Computed values

| compound | space group | case | theory | remark | computed band-gap energy [eV] | experiment |
|---|---|---|---|---|---|---|
| Co2Sr6C6P5N | Pm | - | HSE06 | - | 0.76 | - |
| PdNi3GeSi | P3m1 | - | r2SCAN+rVV10 | - | 0.00 | - |
| BaTeS3 | Pnma | - | r²SCAN | - | 2.17 | - |
| ordered In0.2Ga0.8As (010) | Cm | film 8.1 angstroms in thickness | r2SCAN+D3(BJ) | - | 1.34 | In0.2Ga0.8As (alloy, F-43m): band gap = 1.13 eV (film, 300 K, direct, epitaxial single crystal on (100) GaAs, n = 1e17 to 1e18 cm-3, electroreflectance) |
| Ti4CP2N (11-20) | P-3m1 | film 4.7 angstroms in thickness | PBEsol | - | 0.00 | - |
| RhZrMg (100) | P4/nmm | film 16.2 angstroms in thickness | r²SCAN | - | 0.00 | - |
| RuH | Fm-3m | (110) surface, 9.8 Å film | HSE06 | - | 0.00 | - |
| SnGe4S2Se3 (11-20) | R3m | film 7.8 angstroms in thickness | HSE06 | doubtful: the cells may differ in a second way, such as a distortion that only some of them made, so their differences needn't come from the stated change | 1.31 | - |
| Nb8Se3S | I4mm | - | HSE06+D3(BJ) | - | 0.00 | - |
| W2TaTi | F-43m | - | r2SCAN+SOC | - | 0.00 | - |
| CuAu3 (001) | Pmmn | film 9.8 angstroms in thickness | HSE06 | - | 0.00 | bulk CuAu3 (ordered L1_2, Pm-3m): band gap = 0 eV (metallic, no gap) |
| Al2Te2BrI | P1 | - | DD-PBE0 | - | 3.23 | - |
| AtBr3 | Cmc2_1 | - | RS-DDH | - | 1.36 | - |
| MoCs2OBr5 | I4mm | - | HSE06 | - | 2.49 | - |
| SrTeO4 | - | (100)-oriented slab, approximately 8 Å thick, with Se on the outermost O sites | r²SCAN | - | 1.35 | - |
| Al5CoRu4 | P4/mmm | - | HSE06 | - | 0.00 | - |
| AuRhLa3 (100) | Cmcm | film 8.2 angstroms in thickness | HSE06 | - | 0.00 | - |
| Sc5Ru4Pt | P4/mmm | (101) surface, 6.2 Å film | r²SCAN | - | 0.00 | - |
| Sn5BaTe6 (010) | C2/m | film 20.4 angstroms in thickness | r²SCAN | - | 0.53 | - |
| Sn5CdSe6 (010) | C2/m | film 6.3 angstroms in thickness | HISS | - | 0.00 | - |
| NbN (110) | I4_1md | film 5.1 angstroms in thickness | LDA | doubtful: the gap is so narrow that the bands may be crossed or inverted | 0.12 | bulk NbN (Fm-3m): band gap = 0 eV (a metal, no gap) |
| Ni2PdCo3 (110) | P4/mmm | film 3.5 angstroms in thickness | r²SCAN | - | 0.00 | - |
| Au5Pd7 (100) | C2/m | film 19.2 angstroms in thickness | PBEsol | - | 0.00 | - |
| Nb2Ru3Al | P4/mmm | (110) surface, 8.8 Å film | WC | - | 0.00 | - |